Simulation summary

crystal  space group  case  method  refractive index at 589 nm with excitons  experimental value
CsMgAgTe2  Cmme  -  HSE06+BSE  2.632  -
Ca₂GeO₆Si  Pmc2₁, orthorhombic  -  G0W0+BSE  1.778  -
CuN₂P  I-42d, tetragonal  [001] axis strained uniaxially by +1.6%  HSE06+BSE  2.421  -
GaLuO₃  R32, rhombohedral  -  HSE06+BSE  2.107  -
O₃ScY  P2₁/m, monoclinic  -  G0W0+BSE  2.135  -
BaNb₂O₆  P4/mmm, tetragonal  -  HSE06+BSE  2.590  -
rutile GeO₂  -  [001] axis strained uniaxially by -2%  G0W0+BSE  1.914  unstrained GeO2 (crystalline, 6-coordinated Ge, P42/mnm): refractive index = 2.016 (at 589 nm, mean over crystal directions if anisotropic)
GeNO₂Y  Imma, orthorhombic  -  HSE06+BSE  2.404  -
PbBr2  Fm-3m  -  HSE06+BSE  2.698  PbBr2 (Pnma): refractive index = 2.53 (white light)
GeO₄Sr₂  I4/mmm, tetragonal  -1% (001) biaxial strain  HSE06+BSE  2.037  -
BaSrMgB2O6  Cm  -  HSE06+BSE  1.879  -
CaMg₂S₃  P-3m1, trigonal  -  HSE06+BSE  2.448  -
normal spinel In₂MgO₄  -  -  G0W0+BSE  1.996  -
Lu2O3  Pnma  -  HSE06+BSE  2.132  Lu2O3 (Ia-3): refractive index = 1.9349 (single crystal, at 589.3 nm, small-prism refractometry)
CaGa₂O₄  Fd-3m, cubic  -  HSE06+BSE  1.954  CaGa2O4 (phase not stated): refractive index = 1.778 (at 589 nm, greatest principal value)
FHOZn  Pnma, orthorhombic  [100], [010] shear strain component = +3%  HSE06+BSE  1.723  -
wurtzite MgTe  P63mc  +3% shear strain between [11-20] and [0001]  HSE06+BSE  2.743  -
Mg₄SeTe₃  Pmm2, orthorhombic  -  HSE06+BSE  2.626  -
GeO₄Si  Cmmm, orthorhombic  [001], [100] shear strain component = +3%  HSE06+BSE  1.933  -
Ge₃O₄  P2₁/c, monoclinic  [001] axis strained uniaxially by +1.5%  HSE06+BSE  2.559  -
ClF₂Na₃  P-3m1, trigonal  -  HSE06+BSE  1.590  -
Mg₂O₃Zn  P-6m2, hexagonal  -  G0W0+BSE  1.840  -
BaBrClH  Pm, monoclinic  under 2 GPa  HSE06+BSE  1.973  -
Al₂O₃  R3m, rhombohedral  +2.4% (10-10) biaxial strain  HSE06+BSE  1.847  unstrained Al2O3 (phase not stated): refractive index = 1.7 (mean value over 0.22-4.5 um)